Simulation summary

antifluorite Rb2Se | PET-OMat-S (machine-learned potential) | mean atomic volume 44.7 Å3/atom [experiment: volume = 42.97 Å³/atom (diffraction)]
MgO2Zn in P4/mmm, +1.5% shear, axes [001] and [100] | PBE+D3(BJ) | electron band mass 0.23 m_0
C3TiZr2 in P-3m1 | rev-vdW-DF2 | density of electronic states g(E) within roughly 0.2 eV on either side of the Fermi level 0.153 states/eV per atom
Au2Ba in P6/mmm, under biaxial strain of -1% in the (10-10) plane | MACE-MPA-0 (machine-learned potential) | strain-induced change in total energy 0.907 meV atom⁻¹ | average in-plane stress (σ_xx + σ_yy)/2 (tensile > 0) -0.494 GPa
Cu2La in P6/mmm, at a pressure of 2.5 GPa | optB88-vdW | frequency of the lowest Γ-point optical mode (negative values denote imaginary frequencies) 129.1 cm⁻¹
Bi2O2Se in I4/mmm, under biaxial strain of +2.25% in the (001) plane | PBE+D4 | mean atomic volume 19.1 Å3/atom [experiment: unstrained Bi2O2Se (I4/mmm): volume = 18.49 Å³/atom (diffraction)]
wurtzite SZn, under biaxial strain of +3% in the (0001) plane | PBEsol | bulk modulus K 66 GPa [experiment: unstrained SZn (P63mc): bulk modulus = 76 GPa (single crystal)]
MgZnTe2 in P-4m2, +1% biaxial strain in the (001) plane | PBEsol | hole conductivity effective mass (directional harmonic mean) 0.279 m_0 | strain-induced change in total energy 0.883 meV atom⁻¹ | average in-plane stress (σ_xx + σ_yy)/2 (tensile > 0) 0.474 GPa
Pd3Sn in Pm-3m, on the lattice of Ni3Sn | r2SCAN | density of electronic states g(E) within roughly 0.2 eV on either side of the Fermi level 0.232 states/eV per atom | mean Fermi speed 3.669 10⁵ m/s
Mo2N2TaW in P4mm | PET-OMat-S (machine-learned potential) (remark: without LO-TO splitting) | ω_max(Γ) 591 cm⁻¹
antifluorite Na2Se, at a pressure of 0.5 GPa | PBEsol | lattice parameter along the a axis 6.718 Å | density ρ 2.737 g cm⁻³ | average nearest-neighbor distance ⟨d_NN⟩ 2.909 Å | shortest center-to-vertex distance in the Na coordination polyhedron 2.909 Å | longest Na bond length in the first coordination shell 2.909 Å | volume change -1.851 % [experiment: Na2Se (Fm-3m) at ambient pressure: density = 2.625 g/cm³ (283 K); Na2Se (antifluorite, Fm-3m) at ambient pressure: a = 6.823 Å]
C3HfTi2 in I4/mmm | PBEsol | mean atomic volume 10.7 Å3/atom
AsCsSn in P63mc | LDA | calculated bandgap 0.37 eV
AlB2-type B2Zr, uniaxial strain ε = +0.8% along [11-20] | PBEsol | c-axis lattice parameter 3.500 Å | density ρ 6.165 g cm⁻³ | average nearest-neighbor distance ⟨d_NN⟩ 2.055 Å | shortest center-to-vertex distance in the B coordination polyhedron 1.819 Å | longest B bond length in the first coordination shell 1.833 Å | ⟨ε_⊥⟩ -0.120 % [experiment: unstrained B2Zr (AlB2 type, P6/mmm): c = 3.537 Å; unstrained B2Zr (hexagonal, hP3, P6/mmm): density = 6.1 g/cm³]
wurtzite BeS | PBEsol | hole conductivity effective mass (directional harmonic mean) 0.572 m_0
GaLiO2 in I41/amd | PBEsol | heat of formation -2.05 eV atom⁻¹
AlGa2N3 in P3m1 | HSE06@PBE | calculated bandgap 3.63 eV [experiment: AlGa2N3 (alloy, P63mc): band gap = 4.09 eV (film, photoluminescence peak)]
C2HfTa in P4/mmm | LDA | mean atomic volume 11.3 Å3/atom
zinc blende AsB, at a pressure of 12 GPa | PBEsol | bulk modulus K 188 GPa [experiment: AsB (cubic, F-43m) at ambient pressure: bulk modulus = 148 GPa]
LaN2 in Fm-3m | LDA (remark: doubtful: the cell is unstable against strain in DFT) | elastic stiffness coefficient c11 32.21 GPa | elastic stiffness coefficient c12 156.5 GPa | elastic stiffness coefficient c44 32.47 GPa
AgMo3 in Pm-3n | MACE-MPA-0 (machine-learned potential) | mean atomic volume 16.0 Å3/atom
BNi in Cmcm, under biaxial strain of -1.2% in the (100) plane | AM05 | density of electronic states g(E) within roughly 0.2 eV on either side of the Fermi level 0.281 states/eV per atom | mean Fermi speed 4.488 10⁵ m/s | strain-induced change in total energy 2.633 meV atom⁻¹ | average in-plane stress (σ_xx + σ_yy)/2 (tensile > 0) -4.645 GPa
CTiV in R3m | PBEsol | density ρ 5.237 g cm⁻³ | average nearest-neighbor distance ⟨d_NN⟩ 2.029 Å | lattice parameter along the a axis 2.982 Å | c-axis lattice parameter 13.69 Å | mean bond length between the V site and its 3 nearest neighbours 1.997 Å
AgAlNiTi in P4mm, in the TiRuNiAl lattice | PBE | density of electronic states g(E) within roughly 0.2 eV on either side of the Fermi level 0.667 states/eV per atom | mean Fermi speed 3.135 10⁵ m/s
rock salt CdSe | PBEsol | density ρ 7.104 g cm⁻³ | average nearest-neighbor distance ⟨d_NN⟩ 2.818 Å | lattice parameter along the a axis 5.635 Å | shortest interatomic distance involving Cd 2.818 Å [experiment: CdSe (P63mc): density = 5.66 g/cm³]
HfN3Zr2 in P-3m1 | PBEsol | frequency of the lowest Γ-point optical mode (negative values denote imaginary frequencies) 124.4 cm⁻¹ | phonon contribution to the basal-plane electrical resistivity at 300 K 12.11 μΩ cm | ρ_ph(300 K) along c 12.79 μΩ cm | total EPC strength λ 0.679 | electron MFP at 300 K 6.067 nm
α-quartz O2Si, under biaxial strain of +1.5% in the (0001) plane | HSE06@PBE | calculated bandgap 7.59 eV [experiment: unstrained O2Si (quartz, P3121): band gap = 9.0 eV (approximate)]
Al in Fm-3m | RPBE | mean atomic volume 16.7 Å3/atom [experiment: volume = 16.41 Å³/atom (diffraction)]
VF2 in Fm-3m | PBEsol | calculated bandgap 0.00 eV
AlCoCuTi in P4mm | PET-OMat-S (machine-learned potential) | elastic stiffness coefficient c44 85.25 GPa | Poisson's ratio (Voigt–Reuss–Hill average) 0.315 | polycrystalline longitudinal sound velocity 5.863 km/s | shear sound speed (polycrystalline) 3.047 km/s | Debye characteristic temperature from elastic data 430.3 K
InN2Sc in P4/mmm, 1:1 superlattice | PBEsol (remark: doubtful) | hole conductivity effective mass (directional harmonic mean) 0.519 m_0
C2GeSi in P-6m2, +0.75% shear, axes [11-20] and [0001] | PBE+D3 | strain-induced change in total energy 0.013 meV atom⁻¹ | shearing stress (τ) 0.039 GPa